## hcp Re (P63/mmc, hexagonal), pressurized to 10 GPa
rev-vdW-DF2 results
volume per atom: 14.4 A^3/atom
observed: Re (P63/mmc) at ambient pressure: volume = 14.71 Å³/atom (diffraction)